Simulation summary

monoclinic VTa5C6 (space group C2/m, monoclinic)
functional: PBEsol
V/N: 10.7 A^3/atom

monoclinic Ga2SSeTe (space group Cm, monoclinic)
functional: HSE06
V/N: 26.9 A^3/atom

orthorhombic BaSeBr (space group Immm, orthorhombic)
functional: MS1
ΔE_f: -2.01 eV per atom

trigonal Mo3Se4Te2 (space group P3m1, trigonal), pressure: 1 GPa
functional: r²SCANh
computed minimum vertical band gap: 1.281 eV

tetragonal CuSbAs2 (space group I-42d, tetragonal), (001) in-plane biaxial strain of +3%, no out-of-plane cell relaxation
functional: r²SCAN
density of electronic states g(E) within roughly 0.2 eV on either side of the Fermi level: 0.118 states/eV per atom
E_strained − E_unstrained: 18.39 meV atom⁻¹
mean in-plane stress σ_∥ (positive = tensile): 3.863 GPa

monoclinic H8Ni3P2O12 (space group P21/c, monoclinic)
functional: r²SCAN
ΔE_f: -1.51 eV per atom

PtSn (space group Pm-3m)
functional: LDA
remark: doubtful: it includes the strain energy of another functional's geometry
ΔE_f: -0.21 eV per atom
experiment: PtSn (P63/mmc): formation enthalpy = -117 kJ/mol (give or take 0.022, at 298 K, by direct calorimetry)

orthorhombic Ta5Pb (space group Cmmm, orthorhombic)
functional: r²SCAN
density of electronic states g(E) within roughly 0.2 eV on either side of the Fermi level: 0.626 states/eV per atom

Sc2In2P3F3 (space group C2)
functional: HSE06
computed energy band gap: 1.17 eV

triclinic NaLi3O4 (space group P1, triclinic), P1 configuration
functional: TASK
remark: doubtful
directionally averaged hole effective mass (harmonic mean): 3.493 m_e

cubic FeZn6 (space group Fm-3m, cubic), (111) biaxial strain, ε = +2%
functional: r²SCAN
remark: doubtful
largest local magnetic moment (spin contribution): 2.218 μB

FeSi-type PtAl, +1.5% [110] uniaxial strain
functional: MEAM (force field)
V/N: 14.6 A^3/atom

monoclinic HfTiMo2Si8 (space group P2, monoclinic)
functional: WC
computed energy band gap: 0.00 eV

Sc3AlIn2F14 (space group Imm2)
functional: PBEsol
effective mass of electrons: 3.54 m_e

trigonal Ta3Nb2WC6 (space group P3m1, trigonal)
functional: PET-OMat-S (machine-learned potential)
ΔE_f: -0.45 eV per atom

orthorhombic Ru5Ir (space group Cmmm, orthorhombic)
functional: PBEsol
calculated density: 14.32 g cm⁻³
mean distance to the closest neighbouring atom: 2.662 Å
a-axis lattice constant: 3.780 Å
cell length b: 11.33 Å
c-axis lattice parameter: 3.778 Å
average distance from the Ru site to its 8 nearest neighbors: 2.667 Å

tetragonal MgAs2O6 (space group P-421m, tetragonal)
functional: PBEsol
remark: doubtful: two programs disagree under PBEsol
c11: 165.5 GPa
c12: 170.4 GPa

tetragonal Cs5CoSeO2 (space group P4/mmm, tetragonal)
functional: PBEsol
V/N: 34.7 A^3/atom

AlB4N5 (space group I-4), +3% uniaxial strain along [001]
functional: PBEsol
effective mass of electrons: 0.41 m_e

InGa2Al3As6 (space group R3)
functional: PBEsol
bulk modulus B: 68 GPa

orthorhombic Ta11Cr (space group Cmmm, orthorhombic), (001) in-plane biaxial strain of +2.4%, no out-of-plane cell relaxation
functional: r²SCAN
density of electronic states g(E) within roughly 0.4 eV on either side of the Fermi level: 1.253 states/eV per atom
mean in-plane stress σ_∥ (positive = tensile): 9.509 GPa

hexagonal Mg2Lu2O5 (space group P63/mmc, hexagonal)
functional: r²SCAN
V/N: 13.6 A^3/atom

tetragonal HgSnSTe (space group I-4m2, tetragonal)
functional: PBEsol
computed energy band gap: 0.00 eV

orthorhombic CoAg2Ni6Cu6 (space group Fmm2, orthorhombic), pressure: 4 GPa
functional: PBEsol
a-axis lattice constant: 3.598 Å
cell length b: 10.80 Å
c-axis lattice parameter: 17.55 Å
calculated density: 9.819 g cm⁻³
mean distance to the closest neighbouring atom: 2.443 Å
shortest center-to-vertex distance in the Ag coordination polyhedron: 2.511 Å

rhombohedral Y2IrNi3 (space group R-3m, rhombohedral)
functional: HSE06
V/N: 15.8 A^3/atom

Ta8Nb2Pd (space group C2/m), +1.6% uniaxial strain along [010]
functional: LDA (VWN)
density of electronic states g(E) within roughly 0.4 eV on either side of the Fermi level: 0.994 states/eV per atom

tetragonal PtRhCo8 (space group P4/m, tetragonal), (001) biaxial strain, ε = +2%
functional: SevenNet-l3i5 (machine-learned potential)
V/N: 11.7 A^3/atom

orthorhombic GaAl3SbPAs2 (space group Imm2, orthorhombic), ordered, space group Imm2, 50% unlike pairs
functional: r²SCAN+D3(BJ)
ΔE_f: -0.45 eV per atom

tetragonal Zr4RuRh (space group P4/mmm, tetragonal)
functional: PET-OMat-S (machine-learned potential)
c44: 51.65 GPa
polycrystalline Poisson's ratio ν (Hill average): 0.322
polycrystalline longitudinal sound velocity: 4.990 km s⁻¹
polycrystalline transverse sound velocity: 2.559 km s⁻¹
Θ_D (elastic): 318.2 K

LaNi2TaO6 (space group R3)
functional: AM05+SOC
largest local magnetic moment (spin contribution): 1.305 μB
largest single-atom μ_orb (magnitude): 0.144 μB

cubic MoReIrGe (space group F-43m, cubic), fixed MoMnIrGe cell
functional: rev-vdW-DF2
density of electronic states g(E) within roughly 0.2 eV on either side of the Fermi level: 0.983 states/eV per atom
average Fermi velocity: 2.899 10⁵ m/s

tetragonal WRuCu (space group I4mm, tetragonal)
functional: r²SCAN
ΔE_f: 0.19 eV per atom